First-principles data

Q: What does PBE give for strontium digermanide (No. 139)?
A: The ΔEf is -0.18 eV atom⁻¹.

Task: estimate the PET-MAD-S 1.6 (machine-learned potential) result for CuHfN2 (P3m1) (-3% uniaxial strain along [0001]).
Answer: average volume per atom 11.4 Å³/atom

Task: estimate the PBEsol result for CaMgS₂ (calcium magnesium sulfide) (No. 166) (on the lattice of SrMgS2).
Answer: mean NN distance 2.756 Å and Ca-site bond length averaged over the 6 nearest neighbours 2.866 Å

In the lab, unstrained BiSCl (Pnma) shows a volume of 25.33 Å³/atom (diffraction).
Q: What does CHGNet 0.3.0+D3(BJ) (machine-learned potential) give for demicheleite-(Cl) (bismuth sulfochloride) (-3% uniaxial strain along [010]) (remark: doubtful: it relaxed to a cell whose proportions differ from the given one's by over 8%)?
A: The average volume per atom is 23.4 Å³/atom.

Q: What does rVV10 give for CuH₄NiO₄ (No. 2)?
A: The lowest Γ-point phonon frequency excluding acoustic modes (imaginary reported as negative) is -116.2 cm^-1.

Task: estimate the vdW-DF-cx result for MgCdSnGeO6 (R3) (+1.5% biaxial strain in the (0001) plane).
Answer: directionally averaged hole effective mass (harmonic mean) 1.983 m_0, E_strain 5.211 meV atom⁻¹ and mean in-plane normal stress in the tension-positive convention 4.808 GPa

Experimentally, Hf3N4 (cubic Th3P4 type, I-43d) has a band gap of 1.8 eV (nearly direct; spectroscopy combined with theory, soft X-ray spectroscopy).
Q: What does HSE06@PBE give for spinel hafnium(IV) nitride?
A: The calculated direct band gap is 2.149 eV.

Q: What does PET-OMat-S (machine-learned potential) give for Ba₂ScTaO₆ (barium scandium tantalum oxide) (No. 123)?
A: The elastic stiffness coefficient c44 is 87.41 GPa, the Poisson's ratio νH in the Hill approximation is 0.236, the longitudinal wave speed cL in a polycrystal is 6.182 km s⁻¹, the polycrystalline shear wave velocity is 3.636 km s⁻¹ and the θD from the mean sound velocity is 493.0 K.

Q: What does r2SCAN give for InH₂F (No. 123) (-1.5% uniaxial strain along [001])?
A: The unit-cell parameter a is 3.758 Å, the lattice parameter c is 4.226 Å, the D_calc is 3.780 g/cm3, the mean NN distance is 1.937 Å, the shortest H–X distance (X in the first shell) is 1.879 Å and the first-shell H bond distance (max.) is 1.879 Å.

Task: estimate the PBEsol result for Cd₄S₃Se (No. 156).
Answer: ΔEf -0.62 eV atom⁻¹

Task: estimate the HSE06 result for an atomically thin sheet of BeSiCSe (remark: doubtful).
Answer: IP 5.57 eV

Measurements on Si3N4 (amorphous) find a band gap of 5.0 eV (approximate value).
Q: What does PBE0 give for beta-silicon nitride?
A: The calculated bandgap is 6.47 eV.

In experiments on GaAs (P63mc), a = 3.989, c = 6.564 Å (powder). In experiments on GaAs (F-43m), the density is 5.31 g/cm³ (crystalline).
Q: What does PBEsol give for wurtzite GaAs (P63mc)?
A: The D_calc is 5.286 g/cm3, the mean NN distance is 2.450 Å, the unit-cell parameter a is 3.993 Å, the lattice parameter c is 6.582 Å and the Ga-site bond length averaged over the 4 nearest neighbours is 2.453 Å.

Q: What does optB88-vdW give for HfTiSi3Ge (Cm)?
A: The DOS within ~0.4 eV of EF is 0.305 states/eV per atom.

Q: What does PBEsol give for SrCuSb (strontium copper antimonide) (No. 194) (+2% biaxial strain in the (0001) plane) (remark: doubtful)?
A: The mean in-plane normal stress in the tension-positive convention is 2.769 GPa.

Q: What does PBEsol give for intermetallic PtCoPd₆ (No. 166) (on the lattice of PtCoNi6)?
A: The DOS within ~0.2 eV of EF is 1.085 states/eV per atom, the spin polarization ratio near the Fermi energy is -30.77 % and the maximum spin magnetic moment on a single atom is 1.532 μB.

Q: What does HSE06@PBE give for Cd₅ZnSSe₅ (No. 6) (+3.6% uniaxial strain along [010])?
A: The calculated bandgap is 1.26 eV.

Q: What does PET-MAD-S 1.6 (machine-learned potential) give for Cu3Ge (Pm-3m)?
A: The K0 is 120 GPa.

Q: What does PBEsol give for gahnite (zinc aluminate) (+3% biaxial strain in the (001) plane) (remark: doubtful)?
A: The directionally averaged hole effective mass (harmonic mean) is 0.929 m_0.

Q: What does PBE+D3(BJ) give for Mo₂VReS₈ (molybdenum vanadium rhenium sulfide) (No. 187)?
A: The DOS within ~0.4 eV of EF is 0.360 states/eV per atom, the spin polarization ratio near the Fermi energy is 4.41 % and the maximum spin magnetic moment on a single atom is 0.569 μB.

Experiment gives CsCdBr3 (P63mc) a volume of 34.87 Å³/atom (293 K, diffraction).
Q: What does PBE give for hexagonal cesium cadmium bromide?
A: The average volume per atom is 37.7 Å³/atom.

Task: estimate the PBE result for cubic ZIS.
Answer: directionally averaged hole effective mass (harmonic mean) 0.913 m_0

Q: What does PET-MAD-S 1.6 (machine-learned potential) give for MgZnO₂ (magnesium zinc oxide) (No. 156)?
A: The shear modulus (VRH average) is 45.06 GPa, the isotropic Young's modulus in the Voigt–Reuss–Hill (VRH) scheme is 121.3 GPa and the ΔE relative to Pmm2 is -20.01 meV atom⁻¹.

Q: What does WC give for LiAgIn₂Te₄ (lithium silver indium telluride) (No. 82)?
A: The calculated direct band gap is 0.792 eV.

Q: What does PBE give for Sc₂Ga₂P₂SbAs (No. 25)?
A: The average volume per atom is 26.4 Å³/atom.

Task: estimate the PET-OMat-S+D3(BJ) (machine-learned potential) result for In5GaPAs5 (P3m1) (+1.5% biaxial strain in the (0001) plane, other dimensions held).
Answer: E_strain 5.012 meV atom⁻¹ and mean in-plane normal stress in the tension-positive convention 1.905 GPa

Q: What does PBE give for WGe2SiO8 (Immm)?
A: The ΔEf is -1.79 eV atom⁻¹.

Q: What does PET-MAD-S 1.6 (machine-learned potential) give for CaGa2 (P63/mmc)?
A: The average volume per atom is 21.2 Å³/atom.

Q: What does GFN1-xTB (tight binding) give for Ge₅Si₃ (No. 160) (+3% biaxial strain in the (0001) plane)?
A: The average volume per atom is 24.4 Å³/atom.

Task: estimate the r2SCAN result for Ta₃Ti₂C₅ (tantalum titanium carbide) (No. 12) (+1.5% uniaxial strain along [010]).
Answer: DOS within ~0.2 eV of EF 0.286 states/eV per atom, E_strain 4.506 meV atom⁻¹ and uniaxial normal stress (compression negative) 9.013 GPa

Q: What does PBE+U give for TaCr₃O₈ (tantalum chromium oxide) (No. 7)?
A: The ΔEf is -2.42 eV atom⁻¹.

When YAlO3 (Pnma) is measured, the longitudinal speed of sound is 8.127 km/s (isotropic value from measured K). When YAlO3 (perovskite structure, Pnma) is measured, the transverse speed of sound is 4.57 km/s (polycrystal).
Q: What does MACE-MPA-0 (machine-learned potential) give for cubic perovskite yttrium orthoaluminate?
A: The longitudinal wave speed cL in a polycrystal is 8.245 km s⁻¹, the polycrystalline shear wave velocity is 4.904 km s⁻¹ and the θD from the mean sound velocity is 744.8 K.